Simulation summary

With DFT-LDA, we obtain for 4H-SiC (-3.6% biaxial strain in the (0001) plane) a calculated E_g (direct) of 3.115 eV. In experiments on unstrained SiC (3C, F-43m), the smallest direct gap is 5.8 eV (X5v-X1c critical point transition, assigned with band calculation, reflectivity).
With HSE06 hybrid DFT, we obtain for InGa2Sb3 (I-4m2, #119) a calculated VBM–CBM gap of 0.42 eV.
Calculations on ScGaZnO4 (R3m, #160) (on the lattice of InGaZnO4) with r2SCAN meta-GGA (remark: without LO-TO splitting) yield a highest-frequency Γ mode without LO–TO splitting of 636 cm⁻¹.
With MACE-MPA-0 (machine-learned potential), we obtain for Sr2CoCu (R3m, #160) an average volume per atom of 30.4 Å3/atom.
With DFT (PBEsol), we obtain for CdBe6S7 (R3m, #160) an average volume per atom of 15.4 Å3/atom.
Calculations on Au3CuAg2 (C2/m, #12) (+1.5% uniaxial strain along [010]) with PET-MAD-S 1.6 (machine-learned potential) (remark: without LO-TO splitting) yield a highest-frequency Γ mode without LO–TO splitting of 176 cm⁻¹.
Calculations on Ti2PtAl3 (P3m1, #156) with r2SCAN meta-GGA yield a lowest optical-branch frequency at the BZ center (negative for an imaginary mode) of 57.53 cm⁻¹.
Calculations on Cd3Hg2Se3Te2 (Cm, #8) with Stillinger-Weber (force field) yield a bulk elastic modulus of 48 GPa.
Calculations on Sn3S2Se4 (P3m1, #156) with rVV10 yield a calculated VBM–CBM gap of 0.39 eV.
With DFT-LDA, we obtain for TaNb7 (P4/mmm) a density of electronic states g(E) within roughly 0.2 eV on either side of the Fermi level of 1.555 states/eV per atom.
Calculations on CdHgZn2Se4 (Cm, #8) with HSE06 hybrid DFT yield a density ρ of 6.047 g/cm3, an average distance from each atom to its closest neighbor of 2.522 Å, a cell length a of 15.48 Å, a lattice parameter b of 4.178 Å, a c-axis lattice parameter of 7.277 Å and a cell angle beta (conventional cell) of 117.6 degrees.
With SG4, we obtain for MgZnSSe (Cc, #9) (remark: doubtful: it includes the strain energy of another functional's geometry) an E_mix (ref. Mg2SSe and Zn2SSe, both I-42d) of 9.709 meV per atom.
With DFT (PBEsol), we obtain for RhPdZnAl (P4mm, #99) (at 12 GPa) a calculated VBM–CBM gap of 0.00 eV.
Calculations on ordered Ta0.5Nb0.5W (P2/m, #10) with PBEsol+DMFT yield a calculated VBM–CBM gap of 0.00 eV.
With DFT (PBEsol), we obtain for PbZn3S2Se2 (Pm, #6) a harmonic mean of the directional hole effective masses of 0.687 mₑ.
With HSE06 hybrid DFT, we obtain for NaO (P63/mmc, #194) (at 1.5 GPa) a calculated VBM–CBM gap of 4.00 eV.
Calculations on NbMoCuAl5 (Pmm2, #25) with MACE-MPA-0 (machine-learned potential) yield a G_Hill of 83.95 GPa, a VRH-averaged elastic modulus E of 213.4 GPa, an isotropic Poisson ratio (VRH) of 0.271, a longitudinal wave speed c_L in a polycrystal of 7.044 km/s, a transverse sound velocity v_t of the polycrystalline aggregate of 3.947 km/s and a Debye temperature derived from elastic moduli of 531.3 K.
Calculations on Zr2TaNb5S12 (P1, #1) with WC yield a calculated VBM–CBM gap of 0.42 eV.
With r2SCAN meta-GGA, we obtain for LaSc3 (Cmmm, #65) a formation energy from the elements of 0.08 eV/atom.
With r2SCAN+rVV10, we obtain for Sr3Fe2O5 (Immm, #71) (at 4 GPa) a net spin moment of 0.71 Bohr magnetons per atom.
Calculations on Sc3VP4 (P3m1, #156) with r2SCAN meta-GGA yield a calculated VBM–CBM gap of 0.00 eV.
With PET-OMat-S (machine-learned potential), we obtain for AgGaSe2 (P-4m2, #115) (+0.8% uniaxial strain along [110]) an average volume per atom of 25.8 Å3/atom. Measurements on unstrained AgGaSe2 (I-42d) find a volume of 24.26 Å³/atom (diffraction).
With HSE06 hybrid DFT, we obtain for Rb2CrF5 (P4/mmm, #123) (+4.5% biaxial strain in the (001) plane) a perpendicular strain ε_⊥ along the (001) normal of -0.769 %.
With vdW-DF3-opt2, we obtain for Zr3C2 (P-3m1) a lowest optical-branch frequency at the BZ center (negative for an imaginary mode) of 122.7 cm⁻¹.
Calculations on V2NiSi (P4/mmm, #123) with HSE06 hybrid DFT yield a calculated VBM–CBM gap of 0.00 eV.
With r2SCAN meta-GGA, we obtain for ordered GaP0.8Sb0.2 (Imm2, #44) (+1% biaxial strain in the (100) plane) a calculated E_g (direct) of 0.968 eV.
With LAK, we obtain for RuNiMgGa (F-43m) (on the lattice of RuNiZnGa) a net spin moment of 0.00 Bohr magnetons per atom.
With r2SCAN+D3(BJ), we obtain for Ag3SF (R3, #146) a harmonic mean of the directional hole effective masses of 1.051 mₑ.
With PET-OMat-S (machine-learned potential), we obtain for Ga2BP3 (I-4m2, #119) a formation energy from the elements of -0.23 eV/atom.
With DFT (PBEsol), we obtain for Cs2PdI6 (Fm-3m) a longitudinal wave speed c_L in a polycrystal of 1.917 km/s, a transverse sound velocity v_t of the polycrystalline aggregate of 1.014 km/s and a Debye temperature derived from elastic moduli of 99.64 K.
With DFT (PBEsol), we obtain for InSb (P21/m, #11) an electron-phonon coupling parameter of 1.298 and an electronic mean free path ℓ at 300 K of 4.489 nm.
Calculations on YTaN2 (P63/mmc) with DFT-LDA yield a density of electronic states g(E) within roughly 0.2 eV on either side of the Fermi level of 0.041 states/eV per atom.